DFT results

* Ga2TeSe in P63mc: rev-vdW-DF2 C13 10.22 GPa, C33 33.72 GPa, C44 8.31 GPa, νH 0.250
* trigonal S1 Te2 Zn3 in P3m1, #156: DFT-PBEsol C13 33.57 GPa, C33 106.3 GPa, C44 22.29 GPa, νH 0.302, longitudinal sound speed in the polycrystalline material 4.099 km s⁻¹, transverse sound velocity vt of the polycrystalline aggregate 2.184 km s⁻¹
* hexagonal chromium nitride (CrN) in P6̄m2, #187: DFT-PBE C13 149.0 GPa, C33 934.3 GPa, C44 169.1 GPa, νH 0.233, longitudinal sound speed in the polycrystalline material 9.873 km s⁻¹, transverse sound velocity vt of the polycrystalline aggregate 5.827 km s⁻¹ [expt.: CrN (Fm-3m): Poisson's ratio 0.22 (film)]
* hexagonal ordered InSe₀.₅S₀.₅ in P6₃mc, #186: PBEsol+D3 C13 20.17 GPa, C33 58.30 GPa, C44 13.10 GPa, νH 0.290
* tetragonal thallium gallium fluoride (TlGaF₄) in I4̄m2, #119: DFT-r2SCAN C13 21.31 GPa, C33 34.09 GPa, C44 10.85 GPa, νH 0.336, longitudinal sound speed in the polycrystalline material 2.692 km s⁻¹, transverse sound velocity vt of the polycrystalline aggregate 1.339 km s⁻¹
* tetragonal Al1 As1 Ge1 Se1 in P4/mmm, #123: DFT-PBE C13 17.43 GPa, C33 179.8 GPa, C44 36.28 GPa, νH 0.220, longitudinal sound speed in the polycrystalline material 5.088 km s⁻¹, transverse sound velocity vt of the polycrystalline aggregate 3.048 km s⁻¹
* dhcp Al, started as P63/mmc: PBE+D3(BJ)-ATM C13 60.39 GPa, C33 131.4 GPa, C44 30.01 GPa, νH 0.324, longitudinal sound speed in the polycrystalline material 6.814 km s⁻¹, transverse sound velocity vt of the polycrystalline aggregate 3.476 km s⁻¹ [expt.: Al (Fm-3m): Poisson's ratio 0.35 (polycrystal, 295 K), transverse speed of sound 3.1 km/s (torsion wave in bar); Al (phase not stated): longitudinal speed of sound 6.42 km/s (bulk (plate) velocity)]
* InGaAlP3 in P3m1: DFT-PBEsol C13 42.14 GPa, C33 156.8 GPa, C44 36.94 GPa, νH 0.272, Vickers hardness (empirical model) 6.353 GPa, longitudinal sound speed in the polycrystalline material 5.907 km s⁻¹
* trigonal Mg6 S4 Se1 Te1 in P3m1, #156: DFT-PBEsol C13 35.33 GPa, C33 79.20 GPa, C44 13.09 GPa, νH 0.358, longitudinal sound speed in the polycrystalline material 5.169 km s⁻¹, transverse sound velocity vt of the polycrystalline aggregate 2.430 km s⁻¹
* tetragonal C1 Hf2 N1 in P4/mmm, #123: DFT-PBE C13 106.8 GPa, C33 558.2 GPa, C44 179.5 GPa, isotropically averaged Drude plasma energy 6.404 eV, intraband plasma energy for polarisation parallel to the basal plane 6.273 eV, intraband plasma frequency ωp (E ∥ c) 6.658 eV
* PbMgSSe in R3m: DFT-PBE C13 21.58 GPa, C33 76.77 GPa, C44 7.57 GPa, νH 0.362, longitudinal sound speed in the polycrystalline material 3.225 km s⁻¹, transverse sound velocity vt of the polycrystalline aggregate 1.500 km s⁻¹
* trigonal Cd1 S2 Se2 Zn3 in P3m1, #156: DFT-PBE C13 35.19 GPa, C33 113.5 GPa, C44 20.68 GPa, νH 0.313, longitudinal sound speed in the polycrystalline material 4.359 km s⁻¹, transverse sound velocity vt of the polycrystalline aggregate 2.275 km s⁻¹